Computed values

Calculations on Pt4SiGe3 (Pm) with rSCAN yield a density of states within about 0.2 eV of the Fermi level of 0.233 states/eV per atom.

Calculations on TiVO4 (Cmmm) with DFT-PBE yield a lattice constant a of 6.518 Å, a lattice constant b of 6.578 Å, a lattice constant c of 2.906 Å, a density of 4.340 g/cm³, a mean distance to the nearest neighbour of 1.937 Å and a shortest distance from O to its first shell of neighbours of 1.928 Å.

With rSCAN, we obtain for TaNbTiN3 (P-62m) a density of states within about 0.4 eV of the Fermi level of 0.247 states/eV per atom.

Calculations on W5Mo3 (P2) (+2.25% [001]/[010] shear strain) with SevenNet-0 (machine-learned potential) yield an energy relative to the unstrained cell of 0.508 meV/atom and a shear stress of 0.450 GPa.

With DFT-PBEsol, we obtain for magnesium tin nitride (R3m) an elastic constant C44 of 43.93 GPa.

With HSE03, we obtain for MnS (P63/mmc) (-0.8% uniaxial strain along [11-20]) a largest spin moment on one atom of 4.275 μB. In the lab, unstrained MnS (Fm-3m) shows an ordered moment of 4.54 μB (for Mn, at 4.2 K, by neutron diffraction).

With PET-MAD-S 1.6 (machine-learned potential), we obtain for Al4PAs3 (Pmm2) ((001) biaxial strain, ε = +2%) an energy relative to the unstrained cell of 5.909 meV/atom and a mean in-plane stress, positive in tension of 2.088 GPa.

With r2SCAN+rVV10, we obtain for a 2D slab of zirconium(IV) sulfide (uniaxially strained by +2% along a shortest lattice vector) an electron affinity of 5.22 eV.

Calculations on In2NSb (P3m1) with DFT-PBE yield a density of states within about 0.2 eV of the Fermi level of 0.362 states/eV per atom.

Calculations on cristobalite-type germanium oxide (P41212) (uniaxially strained by -0.5% along [110]) with DFT-PBEsol (remark: without LO-TO splitting) yield a highest zone-center phonon frequency of 907 cm-1. As measured, unstrained GeO2 (rutile, P42/mnm) has a highest zone-centre phonon of 870 cm⁻¹ (single crystal, nonpolarized backscattering Raman).

Calculations on La2RuAlO6 (P4/mmm) (P = 4 GPa) with DFT-PBEsol yield a density of states within about 0.2 eV of the Fermi level of 0.350 states/eV per atom.

Calculations on HfNiGe (P4/nmm) with DFT-PBE yield a formation energy of -0.69 eV/atom.

With DFT-PBEsol, we obtain for γ-tin(II) fluoride a formation energy of -2.28 eV/atom. When SnF2 (monoclinic, C2/c) is measured, the formation enthalpy is -649 kJ/mol.

Calculations on ScGaAl2N4 (Pm) with WC (remark: doubtful: it includes the strain energy of another functional's geometry) yield a formation energy of -1.23 eV/atom.

Calculations on GaInN2 (Cmmm) with DFT-PBEsol yield a density of 7.986 g/cm³, a mean distance to the nearest neighbour of 2.161 Å, a lattice constant a of 6.274 Å, a lattice constant b of 12.55 Å, a lattice constant c of 4.491 Å and a mean distance from the Ga site to its 6 nearest neighbours of 2.181 Å.

With SevenNet-l3i5 (machine-learned potential), we obtain for Ag2CuIn3Sn2 (Pm) (remark: doubtful: it relaxed to a cell whose proportions differ from the given one's by over 8%) a formation energy of 0.03 eV/atom.

With PET-MAD-S 1.6+D3(BJ) (machine-learned potential), we obtain for WMoS2Se2 (Cm) a volume of 19.3 Å³/atom.

Calculations on HfNbC2 (P4/mmm) with DFT-PBEsol yield a formation energy of -0.82 eV/atom.

Calculations on InGaTe3 (P63/mmc) with DFT-PBE (remark: doubtful) yield a shear modulus (Hill average) of 6.70 GPa, a Young's modulus (Hill average) of 18.99 GPa, an elastic constant C11 of 49.31 GPa, an elastic constant C12 of 46.82 GPa, an elastic constant C13 of 20.63 GPa and an elastic constant C33 of 73.00 GPa.

With SevenNet-0 (machine-learned potential), we obtain for MgZnNF (P-6m2) (remark: without LO-TO splitting) a highest zone-center phonon frequency of 415 cm-1.

Calculations on LaYNb2O8 (P2) ((100) biaxial strain, ε = +0.75%) with DFT-r2SCAN yield a volume of 13.1 Å³/atom.

Calculations on BaPbTi2O6 (Amm2) (P = 9 GPa) with DFT-PBEsol yield a longest distance from Pb to its first shell of neighbours of 2.817 Å and a change in volume of -5.805 %.

With DFT-PBEsol, we obtain for Hf3ZrN4 (Cmmm) (-0.75% biaxial strain in the (001) plane) a volume of 11.3 Å³/atom.

With DFT-PBE, we obtain for Cr4OSe3Cl4 (Pmm2) (lattice parameters set to Cr4OS3Cl4 values) a net magnetic moment of 1.00 μB/atom.

Calculations on FeCo6Pt (P4/mmm) ((110) biaxial strain, ε = +1.5%) with DFT-PBE yield a net magnetic moment of 1.61 μB/atom.

With PW91, we obtain for ZrNbMn (Imma) (+0.8% uniaxial strain along [001]) a density of states within about 0.2 eV of the Fermi level of 0.875 states/eV per atom, a spin polarisation near the Fermi level of 12.26 % and a largest spin moment on one atom of 0.495 μB.

With PBE+D3(BJ), we obtain for InGa3Te4 (P3m1) ((0001) biaxial strain, ε = +1%) a strain normal to the (0001) plane of -0.583 %.

With DFT-r2SCAN, we obtain for NbN (I41md) a bulk modulus of 332 GPa. In the lab, NbN (hexagonal epsilon-NbN, P63/mmc) shows a bulk modulus of 373.3 GPa (ceramic, 300 K, ultrasonic interferometry).

With DFT-r2SCAN, we obtain for boron monophosphide (P-6m2) (remark: doubtful: it includes the strain energy of another functional's geometry) an energy relative to the zinc blende structure of 1457 meV/atom.

Calculations on Nb6AlSb (Pm-3) with LDA+SOC yield a density of states within about 0.2 eV of the Fermi level of 1.384 states/eV per atom.

With DFT-PBE, we obtain for Al2ScTaO7 (Cmmm) (remark: doubtful) a hole mass (harmonic mean over directions) of 0.798 m_e.

With DFT-PBEsol, we obtain for La2Sc3N5 (Immm) a density of states within about 0.2 eV of the Fermi level of 0.088 states/eV per atom.